Simulation summary

| crystal | symmetry | case | method | CBM depth below vacuum [eV] | measured |
|---|---|---|---|---|---|
| rhombohedral PtZnF6(11-26) slab | R-3 | 2 F (out of 3 F) termination above F (out of 3 F) and ZnPt, from the bulk band edges | r2SCAN meta-GGA | 6.61 | - |
| NaInGe2O6 | C2/c | (11-1) surface, ending in NaO over Ge, from the bulk band edges | r2SCAN meta-GGA | 4.05 | - |
| CsB9H14 | P-1 | (100) surface, ending in H (out of BH) over 2 H (out of B2H5), half a plane of H, half a plane of H, B2H3 (out of B2H5), B, B (out of BH) and BH, from the bulk band edges | r2SCAN meta-GGA | 2.03 | - |
| monoclinic KOH·4H2O(11-1) slab | P2_1/c | a half layer of O2H2 termination above 2 H, from the bulk band edges | r2SCAN+rVV10 | 0.96 | - |
| tetragonal Fe2YBaO5(103) slab | P4/mmm | 0.5 O (out of YO) termination above O, Ba and Fe, from the bulk band edges | r2SCAN+U | 2.37 | - |
| monoclinic IrCa3SrO6(010) slab | C2 | Ca2O2 termination above Ca, from the bulk band edges | r2SCAN meta-GGA | 3.03 | - |
| HgCdSe2 | Cm | (30-1) surface, ending in half a plane of HgCdSe2 over HgCdSe2, from the bulk band edges | r2SCAN+rVV10 | 5.71 | - |
| rhombohedral Co2GeO4(11-20) slab | R-3m | a half layer of CoO2 termination above CoGeO2, from the bulk band edges | r2SCAN+U | 3.92 | - |
| mawbyite (PbFe2As2O10H2) | - | (201) face, O termination above 2 O, from the bulk band edges | HSE06 hybrid DFT | 4.91 | - |
| BaCaAs2 | P-6m2 | (10-11) surface, ending in half a plane of As over Ca, from the bulk band edges | HSE06 hybrid DFT | 3.34 | - |
| monoclinic CaK3HP2O8(100) slab | C2/m | O termination above K, from the bulk band edges | r2SCAN meta-GGA | 1.27 | - |
| orthorhombic CuBaO2(111) slab | Cmcm | a half layer of Cu termination above O, from the bulk band edges | r2SCAN meta-GGA | 3.47 | - |
| alpha-V2CoO6(20-1) slab | C2/m | O termination above V, from the bulk band edges | HSE06 hybrid DFT | 5.95 | - |
| triclinic Mo2GdKO8(001) slab | P-1 | K termination above O, from the bulk band edges | r2SCAN meta-GGA | 2.17 | - |
| tetragonal WO3(100) slab | P-42_1m | a half layer of O termination above a half layer of O and W, from the bulk band edges | r2SCAN meta-GGA | 6.22 | WO3 (P21/c): electron affinity 6.4 eV |
| CdTe(110) slab | - | CdTe termination above CdTe, from the bulk band edges | HSE06 hybrid DFT | 4.16 | CdTe (F-43m): electron affinity 4.28 eV |
| AuInO2 | R-3m | (11-20) surface, ending in AuInO2 over AuInO2, from the bulk band edges | r2SCAN meta-GGA | 4.42 | - |
| diamond (C) | - | (111) face, C termination above C, from the bulk band edges | HSE06 hybrid DFT | 2.35 | electron affinity 0.38 eV ((111) face, photoemission) |
| orthorhombic EuNaAsS4(110) slab | Ama2 | S termination above S and S, from the bulk band edges | HSE06 hybrid DFT | 4.35 | - |
| orthorhombic Mn3Cs2Te4(011) slab | Ibam | Mn termination above Te, from the bulk band edges | HSE06 hybrid DFT | 3.04 | - |
| tetragonal Zn2CaSrF8(101) slab | I-4 | F termination above Zn, from the bulk band edges | r2SCAN meta-GGA | 2.74 | - |
| monoclinic CsSbS2(100) slab | P2_1/c | Cs termination above S, from the bulk band edges | r2SCAN+rVV10 | 2.10 | - |
| orthorhombic FeSbO4(111) slab | Cmmm | 2 O termination above FeSb, from the bulk band edges | r2SCAN+U | 5.32 | - |
| monoclinic C8H10Cl2MnN4O2(110) slab | C2/c | Cl termination above a half layer of H and H, from the bulk band edges | r2SCAN+rVV10 | 4.10 | - |
| AuSnF6 | P-1 | (212) surface, ending in F over 2 F, from the bulk band edges | HSE06 hybrid DFT | 6.45 | - |
| monoclinic PdSiSe3(20-1) slab | C2/m | Se termination above Pd, from the bulk band edges | HSE06 hybrid DFT | 4.29 | - |
| rock-salt RbF | Fm-3m | (110) surface, ending in RbF over RbF, from the bulk band edges | HSE06 hybrid DFT | -0.36 | - |
| CaPtO3 | Cmcm | (130) surface, ending in CaO over 2 O, from the bulk band edges | HSE06 hybrid DFT | 2.11 | - |
| triclinic C5H10N7NaO2(010) slab | P-1 | H termination above O, from the bulk band edges | HSE06 hybrid DFT | 1.19 | - |
| PuCl3 | P63/m | (10-10) surface, ending in Cl over Cl and Pu, from the bulk band edges | HSE06 hybrid DFT | 4.45 | - |
| KAgF4 | I4/mcm | (112) surface, ending in F over 2 F, from the bulk band edges | r2SCAN meta-GGA | 6.49 | - |
| tetragonal Al2InAg3Se6(105) slab | I-4 | Ag termination above Se and Ag, from the bulk band edges | HSE06 hybrid DFT | 4.34 | - |